Simulation summary

formula	symmetry	case	theory	result	experiment
Zr2Te	Cmcm	-	r²SCAN	volume per atom 22.4 Å3/atom	-
SnHg3Se2Te2	Cmm2	-	GGA-PBEsol	lowest optical-branch frequency at the BZ center (negative for an imaginary mode) 14.49 cm-1	-
rock-salt magnesium telluride	-	-0.5% strain applied along the [001] axis	CHGNet 0.3.0 (machine-learned potential)	volume per atom 26.8 Å3/atom	unstrained MgTe (P63mc): volume = 32.42 Å³/atom (diffraction)
Mg2Si3	Pnnm	-	LDA	volume per atom 18.5 Å3/atom	-
Zr3Te2Se	R32	-	PET-OMat-S (machine-learned potential)	volume per atom 23.0 Å3/atom	-
Nb4InSnC2	P-6m2	-	r²SCAN	mass per unit volume 8.236 g/cm3; average nearest-neighbour interatomic distance 2.397 Å; lattice parameter along the a axis 3.220 Å; cell length c 14.13 Å; average distance from the Nb site to its 3 nearest neighbors 2.196 Å	-
NiMgAs	F-43m	-	GGA-PBEsol	density of states within about 0.2 eV of the Fermi energy 0.526 states/eV per atom; mean carrier speed at the Fermi energy 5.795 10⁵ m/s; isotropic shear modulus μ (Hill approximation) 42.10 GPa; E_VRH 111.1 GPa; C11 158.4 GPa; C12 74.50 GPa	-
C	P43212	-	LDA	calculated band gap E_g 4.92 eV	C (diamond, Fd-3m): band gap = 5.5 eV (300 K)